Simulation summary

crystal	symmetry	system	method	calculated band gap [eV]	measured
ordered Ge0.5Sn2.5N4	R-3m, #166	-	PBE0@PBE	2.02	-
zinc-blende Si0.5Ge0.5	-	-	HSE06	1.17	Si0.5Ge0.5 (alloy, amorphous): optical gap 1.45 eV (film, hydrogenated a-Si,Ge:H, about 50 at.% Ge, glow discharge, Tauc plot)
InGaS2	R3m	on the lattice of InGaSe2	HSE06@PBE	1.01	-
AuAlC2O6	R-3, #148	-	GW (G₀W₀@PBEsol)	3.56	-
chalcostibite-type CuSbSe2	-	+2.4% biaxial strain in the (010) plane, other dimensions held	PBE	0.55	unstrained CuSbSe2 (Pnma): optical gap 1.05 eV
RbLuAsI	R3m, #160	at 2 GPa	PBE+D3(BJ)	1.88	-
CoFe3B4	Pm, #6	-	revPBE	0.00	-
SrSnHf2O6	P4/mmm, #123	-	GW (G₀W₀@PBE)	3.96	-
MnFe7	P2/m, #10	+3% biaxial strain in the (001) plane	r2SCAN	0.00	-
WS2	P63/mmc	-0.75% uniaxial strain along [1-100]	GFN1-xTB (tight binding)	1.84	unstrained WS2 (2H, P63/mmc): band gap 1.4 eV (bulk, indirect)
Ta2Te	P4/nmm	-	rev-vdW-DF2	0.00	-
Cd4SnS6	Cc, #9	-	PBE	1.11	-
Cs2MnNiI6	P-3m1, #164	-1.2% uniaxial strain along [1-100]	PBE	0.55	-
ordered Al0.75In0.25N	P-43m, #215	on the lattice of InGa3N4	r2SCAN	2.42	-
In2GaP2As	P3m1, #156	-	r2SCAN+D3(BJ)	0.86	-
Ga3Al3P4As2	Pmm2, #25	+2% uniaxial strain along [010]	HSE06@PBE	1.96	-
Co2Ni2SiGe	P-6m2, #187	at 8 GPa	r2SCAN	0.00	-
Hf2ZrS6	R-3	-1% biaxial strain in the (0001) plane	LDA	0.58	-
CoCuAl5	Cm, #8	-	BLYP	0.00	-
AlSb	-	on the lattice of GaSb	LDA	1.13	unstrained AlSb (F-43m): band gap 1.65 eV (indirect)
PbSi2N4	Cc, #9	-	SCAN	1.16	-
ordered Hf0.75Zr0.25O2	P1, #1	+1.5% biaxial strain in the (001) plane, other dimensions held	HSE06@PBE	5.99	-
PbTiBr6	-	isolated sheet, +3.2% uniaxial strain along a shortest lattice vector	LDA	1.42	-
ZrOS	P2_13, #198	+1.5% biaxial strain in the (001) plane	HSE06@PBE	3.70	-
RbLiTa2O6	Pmm2, #25	-	HSE06@PBE	4.00	-
InBN2	P3m1, #156	-	WC	0.81	-
CaSrTi2O6	Amm2, #38	-1% biaxial strain in the (001) plane	PBE	2.17	-
ordered In0.5Ga0.5N	Pmn2_1, #31	-2% biaxial strain in the (001) plane	PBE	0.33	In0.5Ga0.5N (alloy, wurtzite, P63mc): band gap 1.75 eV (film, 295 K, optical absorption)
PtPd2GaAl2	Cmmm	-	PBEsol	0.00	-
YGaAlN3	Cm, #8	-	HSE06	3.59	-
Cs2MnTe2	Ibam	-4.5% uniaxial strain along [010], other dimensions held	HSE06	2.72	-
CoNiGeSi	Pmm2, #25	+1.2% biaxial strain in the (010) plane	WC	0.00	-